Calculated properties

CaMnFeP2 (I-4m2) | PBEsol | cell volume per atom 14.1 A^3/atom
orthorhombic MgCu₂SiSe₄ (Pmn2₁, orthorhombic) | r2SCAN | longest Mg bond length in the first coordination shell 2.602 Å
fluorite-type PtGa₂ (Fm3̄m, cubic) | WC | D(E) averaged from about 0.2 eV below to about 0.2 eV above EF 0.387 states/eV per atom | average Fermi velocity 10.40 10⁵ m/s
CdZnS2 (P3m1), P3m1 order with 12% unlike pairs | PBE (remark: doubtful: it includes the strain energy of another functional's geometry) | energy relative to the P3m1 ordering with 25% unlike pairs -0.213 meV per atom
trigonal Ga₂AlAs₃ (P3m1, trigonal) | PET-MAD-S 1.6 (machine-learned potential) | cell volume per atom 22.8 A^3/atom
In5AlP6 (Cm) | PBEsol | harmonic average of the effective mass of holes over crystal directions 0.174 m0
rhombohedral PbSi₄C₃Ge₂ (R3m, rhombohedral) | GFN1-xTB (tight binding) | D(E) averaged from about 0.2 eV below to about 0.2 eV above EF 0.159 states/eV per atom
Ge5Si9 (R3m), +0.75% uniaxial strain along [0001] | GFN1-xTB (tight binding) | cell volume per atom 22.8 A^3/atom
InSe (P63/mmc) | LDA | D(E) averaged from about 0.2 eV below to about 0.2 eV above EF 0.320 states/eV per atom | average Fermi velocity 7.855 10⁵ m/s
tetragonal Ba₃Sn₂ (P4₃2₁2, tetragonal), uniaxial strain ∥ [001]: -1.5%, transverse dimensions constant | LDA | calculated lowest direct band-gap energy E_dir 0.569 eV
hexagonal Zr₆TiTe₂ (P6̄2m, hexagonal) | LDA | D(E) averaged from about 0.2 eV below to about 0.2 eV above EF 0.779 states/eV per atom
AgNiAl2 (P-6m2) | PBE | cell volume per atom 14.8 A^3/atom
tetragonal BaC2 (I4/mmm) | CHGNet 0.3.0 (machine-learned potential) (remark: without LO-TO splitting) | highest optical phonon frequency at Γ 1859 cm-1 [lab value: highest zone-centre phonon 1832 cm⁻¹ (powder)]
orthorhombic ordered In₀.₇₅Ga₀.₂₅Te₀.₈₇₅S₀.₁₂₅ (Amm2, orthorhombic), uniaxial strain ∥ [100]: -2% | r2SCAN | longest S bond length in the first coordination shell 2.492 Å | ⟨ε⊥⟩ 0.590 %
TaCoAl2 (P4/mmm) | PET-OMat-S (machine-learned potential) | ΔHf -0.25 eV per atom
tetragonal Cu₂CdWO₄ (I4mm, tetragonal), pressurized to 16 GPa | BLYP (remark: doubtful) | calculated lowest direct band-gap energy E_dir 1.710 eV
rhombohedral RuNiSi₄ (R3̄m, rhombohedral) | PBE | D(E) averaged from about 0.4 eV below to about 0.4 eV above EF 0.332 states/eV per atom
zincblende Sn₀.₅Ge₀.₅ | r2SCAN | incompressibility 56 GPa
VMo3S6Se2 (Pm) | PBE+D3(BJ) | ΔHf -0.92 eV per atom
WMo3 (C2/m), -1.5% biaxial strain in the (010) plane | PET-OMat-S (machine-learned potential) | E(ε) − E(0) 10.18 meV per atom | avg. in-plane stress (+ = tension) -7.035 GPa
CdF2, sheet, +3.2% uniaxial strain along a shortest lattice vector | PBE | ionization potential 8.69 eV
rhombohedral FeNi₂TeO₆ (R3, rhombohedral), under biaxial strain of +2% in the (0001) plane, other dimensions fixed | PBE (remark: not the ground state; doubtful) | total magnetic moment per atom 0.81 μ_B/atom
orthorhombic NbMoCSi (Pmn2₁, orthorhombic) | SevenNet-0 (machine-learned potential) | energy relative to the P3m1 ordering with 14% unlike pairs -38.59 meV per atom
orthorhombic WMoO₅ (Amm2, orthorhombic) | LAK | D(E) averaged from about 0.2 eV below to about 0.2 eV above EF 0.293 states/eV per atom
trigonal InGaAl₄N₆ (P3m1, trigonal), ε_biax = +1.5% in the (0001) plane | PBEsol | cell volume per atom 11.6 A^3/atom
monoclinic GaAlO₃ (Cm, monoclinic), ε_biax = +0.75% in the (001) plane | PBEsol | longest O bond length in the first coordination shell 2.056 Å | strain along the (001) plane normal -0.435 %
cubic Sr₂HfPbO₆ (Fm3̄m, cubic) | PBEsol | electron band mass 0.32 m0
orthorhombic CoPtPdZn (Pmm2, orthorhombic), ε_biax = -2% in the (100) plane | PBEsol | Fermi-level density of states 0.972 states/eV per atom | average Fermi velocity 2.442 10⁵ m/s | DOS spin polarization near EF -72.41 % | largest local magnetic moment (spin contribution) 1.919 μ_B
Ba2SrTi3O9 (Cmmm) | SevenNet-l3i5 (machine-learned potential) (remark: without LO-TO splitting) | highest optical phonon frequency at Γ 704 cm-1
wurtzite ZnSe, ε_biax = +2% in the (0001) plane | PBEsol | E(ε) − E(0) 6.738 meV per atom | avg. in-plane stress (+ = tension) 2.470 GPa
monoclinic HfMo₂N₃ (C2/m, monoclinic), C2/m-ordered, unlike-pair fraction 33% | PET-MAD-S 1.6 (machine-learned potential) | ΔHf -0.88 eV per atom
rhombohedral MgCo₄S₆ (R3̄, rhombohedral) | PET-OMat-S (machine-learned potential) | modulus of rigidity (Hill average) 57.76 GPa | Hill-averaged Young's modulus 148.6 GPa | C11 190.9 GPa | C12 69.70 GPa | C13 79.97 GPa | C33 202.3 GPa